Calculated properties

With r2SCAN+D3(BJ), we obtain for ordered InSe₀.₅S₀.₅ (space group P6̄m2) (-1% (0001) biaxial strain) a hole mass (harmonic mean over directions) of 0.316 m_e, an energy relative to the unstrained cell of 1.710 meV/atom and a mean in-plane stress, positive in tension of -0.960 GPa. With r²SCAN, we obtain for PbLa₂O₄ (space group Cmcm) a hole mass (harmonic mean over directions) of 1.115 m_e. Calculations on RbKZnSe (space group F4̄3m) with MS-B86bl yield a hole mass (harmonic mean over directions) of 0.758 m_e. With DFT-LDA, we obtain for SnWO5 (space group C2) (remark: doubtful) a hole mass (harmonic mean over directions) of 3.020 m_e. With r²SCAN, we obtain for MgHg2Be2Te5 (space group R3m) (at 1 GPa) a hole mass (harmonic mean over directions) of 0.297 m_e. With rev-vdW-DF2, we obtain for BaIn₂O₄ (space group R3̄m) (applied [11̄00]–[112̄0] shear of +1.8%) (remark: doubtful) a hole mass (harmonic mean over directions) of 2.711 m_e. Calculations on Cs₂Rb₂AuBr₂Cl (space group P2/m) with vdW-DF3-opt2 (remark: doubtful) yield a hole mass (harmonic mean over directions) of 1.485 m_e. With GGA-PBEsol, we obtain for Na₂TlInCl₄ (space group Imma) (remark: doubtful) a hole mass (harmonic mean over directions) of 1.669 m_e. With EV93, we obtain for CaK2I4 (space group C2/m) (on the lattice of CaTl2I4) (remark: doubtful) a hole mass (harmonic mean over directions) of 1.565 m_e. With r²SCAN, we obtain for Ba₂Bi₂O₅ (space group P2₁/c) a hole mass (harmonic mean over directions) of 1.462 m_e. Calculations on Mg₂CdSn₃O₆ (space group Cm) with GGA-PBEsol yield a hole mass (harmonic mean over directions) of 0.797 m_e. With r²SCAN, we obtain for InAl4N2P3 (space group R3m) (remark: doubtful: the gap is so narrow that the bands may be inverted) a hole mass (harmonic mean over directions) of 0.326 m_e. With GGA-PBEsol, we obtain for Cu2ZnSiS2Se2 (space group Fmm2) (at 4 GPa) a hole mass (harmonic mean over directions) of 0.361 m_e. With r²SCAN, we obtain for LiC2S2 (space group C2/m) a hole mass (harmonic mean over directions) of 0.820 m_e. Calculations on C₁₃H₆F₃I₂N (space group P2₁2₁2₁) with DFT-LDA yield a hole mass (harmonic mean over directions) of 1.693 m_e. Calculations on KLuTe₄ (space group P4/nbm) with MGGAC (remark: doubtful) yield a hole mass (harmonic mean over directions) of 0.387 m_e. Calculations on Li₃WO₃H₃ (space group R3) with LDA+U (remark: doubtful) yield a hole mass (harmonic mean over directions) of 3.281 m_e. With rev-vdW-DF2, we obtain for SnPt₃S₈ (space group C2/m) a hole mass (harmonic mean over directions) of 0.722 m_e. Calculations on HfSnO₄ (space group P4̄m2) (pressurized to 3 GPa) with r²SCAN yield a hole mass (harmonic mean over directions) of 1.645 m_e. Calculations on Sr₂BiSbO₄BrCl (space group Pm) (pressurized to 4 GPa) with r²SCAN yield a hole mass (harmonic mean over directions) of 1.321 m_e. Calculations on Al₂TiO₅ (aluminum titanate) (space group Pnnm) (pressurized to 5 GPa) with GGA-PBEsol (remark: doubtful) yield a hole mass (harmonic mean over directions) of 3.430 m_e. With GLLB-SC, we obtain for orthorhombic CHN (space group Imm2) (remark: doubtful) a hole mass (harmonic mean over directions) of 3.370 m_e. With WC, we obtain for Ba₂SrMoO₆ (space group Fm3̄m) (remark: doubtful) a hole mass (harmonic mean over directions) of 1.970 m_e. With r²SCAN, we obtain for scheelite-type SrMoO4 (space group I41/a) (at 8 GPa) (remark: doubtful) a hole mass (harmonic mean over directions) of 2.298 m_e. With HSE06+D3, we obtain for C₄H₄O₂ (space group P2₁) (remark: doubtful) a hole mass (harmonic mean over directions) of 2.632 m_e. Calculations on PSnF₇ (space group P1̄) with r2SCAN+rVV10+SOC (remark: doubtful) yield a hole mass (harmonic mean over directions) of 3.875 m_e. With GGA-PBEsol, we obtain for SrWO4 (space group P2/c) (+3% uniaxial strain along [001], other dimensions held) a hole mass (harmonic mean over directions) of 1.916 m_e, an energy relative to the unstrained cell of 6.737 meV/atom and a uniaxial stress, positive in tension of 5.402 GPa. With r²SCAN, we obtain for chalcopyrite copper gallium telluride (space group I4̄2d) (+3% [100] uniaxial strain) a hole mass (harmonic mean over directions) of 0.160 m_e, an energy relative to the unstrained cell of 3.849 meV/atom and a uniaxial stress, positive in tension of 1.543 GPa. Experimentally, CuGaTe2 (I-42d) has a hole mass of 0.65 m_e (powder, doped, 300 K, density-of-states mass from measured Seebeck and Hall data). Calculations on Cu₂MoTe₄ (space group I4̄2m) with DFT-LDA (remark: doubtful: the gap is so narrow that the bands may be inverted) yield a hole mass (harmonic mean over directions) of 0.386 m_e. Calculations on InGa₂Al₃As₆ (space group P3m1) (-1.6% [112̄0] uniaxial strain) with GGA-PBEsol yield a hole mass (harmonic mean over directions) of 0.193 m_e, an energy relative to the unstrained cell of 1.992 meV/atom and a uniaxial stress, positive in tension of -1.658 GPa. Calculations on ordered Cd₀.₈Zn₀.₂S₀.₆Te₀.₄ (space group Cm) with r²SCAN (remark: doubtful) yield a hole mass (harmonic mean over directions) of 0.295 m_e. With GGA-PBEsol, we obtain for BaPbAl₄Se₄Te₄ (space group C222) a hole mass (harmonic mean over directions) of 0.485 m_e and a median energy of the optical transitions of 4.221 eV.